Compound, Symmetry, System, observed, Theory, Remark, Result
Cu1 In1, R-3m, in the unit cell of AuIn, -, DFT-PBEsol, -, "near-Fermi-level density of states (DOS, window half-width ≈ 0.2 eV) 0.428 states/eV per atom; average Fermi velocity 11.55 10⁵ m/s"
1T-TiSe2, P-3m1, +0.8% biaxial strain in the (0001) plane, -, DFT (LDA), -, "near-Fermi-level density of states (DOS, window half-width ≈ 0.2 eV) 0.320 states/eV per atom; average Fermi velocity 3.785 10⁵ m/s; elastic strain energy 1.147 meV atom⁻¹; average in-plane stress (tensile positive) 1.163 GPa"
As1 Fe1 Os1 Sb3, Pm, -, -, DFT-r2SCAN, doubtful, "near-Fermi-level density of states (DOS, window half-width ≈ 0.2 eV) 0.096 states/eV per atom"
TiNbAl2, Pmmm, -, -, TPSS, -, "near-Fermi-level density of states (DOS, window half-width ≈ 0.2 eV) 0.638 states/eV per atom; average Fermi velocity 3.972 10⁵ m/s"
face-centered cubic wolfram, -, -, -, DFT (LDA), -, "near-Fermi-level density of states (DOS, window half-width ≈ 0.2 eV) 1.214 states/eV per atom; average Fermi velocity 5.243 10⁵ m/s"
Al2 C3 Ta5, R-3m, -, -, BLYP, -, "near-Fermi-level density of states (DOS, window half-width ≈ 0.2 eV) 0.211 states/eV per atom"
Ag1 Ni1 P2 Sr1, I-4m2, -, -, DFT-PBEsol, -, "near-Fermi-level density of states (DOS, window half-width ≈ 0.2 eV) 0.297 states/eV per atom"
Hf1 Nb3 Si4, Pmmm, -, -, DFT-PBEsol, -, "near-Fermi-level density of states (DOS, window half-width ≈ 0.2 eV) 0.463 states/eV per atom"
rock-salt yttrium monoselenide, -, +2.4% isotropic strain within the (001) plane, -, DFT (LDA), -, "near-Fermi-level density of states (DOS, window half-width ≈ 0.2 eV) 0.495 states/eV per atom; average Fermi velocity 8.298 10⁵ m/s; elastic strain energy 18.12 meV atom⁻¹; average in-plane stress (tensile positive) 5.186 GPa"
Au3 Li1, I4/mmm, +2.25% isotropic strain within the (001) plane, -, DFT-PBEsol, -, "near-Fermi-level density of states (DOS, window half-width ≈ 0.2 eV) 0.273 states/eV per atom; average Fermi velocity 9.986 10⁵ m/s"
Ga3AlN3Sb, P3m1, +2% biaxial strain in the (0001) plane, -, DFT (LDA), -, "near-Fermi-level density of states (DOS, window half-width ≈ 0.2 eV) 0.129 states/eV per atom"
As1 Li1 Mn1, P4/nmm, "uniaxially strained by +2% along [110], zero transverse strain", "unstrained As1 Li1 Mn1 (tetragonal, antiferromagnetic, P4/nmm): ordered moment = 3.72 μB (for Mn, 1.6 K, neutron powder diffraction)", DFT-PBEsol, -, "near-Fermi-level density of states (DOS, window half-width ≈ 0.2 eV) 0.421 states/eV per atom; spin polarization near the Fermi level 2.61 %; highest spin moment of any atom 1.688 μB; elastic strain energy 3.127 meV atom⁻¹; uniaxial normal stress (compression negative) 3.585 GPa"